DFT results

When beta-AlLi5O4 is calculated with HSE06 hybrid DFT, the volume per atom is 9.2 Å3/atom. As measured, AlLi5O4 (Pmmn) has a volume of 9.35 Å³/atom (diffraction).
When ordered Sr0.25Ca0.75O [Pm-3m] is calculated with r2SCAN meta-GGA, the aa component of the lattice thermal conductivity tensor at room temperature (BTE with r2SCAN force constants) is 10.97 W/(m·K), the lattice contribution to the thermal conductivity along b at room temperature (Boltzmann transport, r2SCAN meta-GGA) is 10.97 W/(m·K), the lattice thermal conductivity along the c axis at room temperature (BTE, r2SCAN) is 10.97 W/(m·K), the phonon mean free path at 50% cumulative lattice thermal conductivity at room temperature (BTE, r2SCAN) is 74.5 nm, the lattice contribution to the thermal conductivity at room temperature (directional average, single isotope per element, r2SCAN + BTE) is 11.05 W/(m·K) and the proportion of heat-carrying phonon scattering due to four-phonon interactions in an r2SCAN BTE calculation at room temperature is 9.0 %.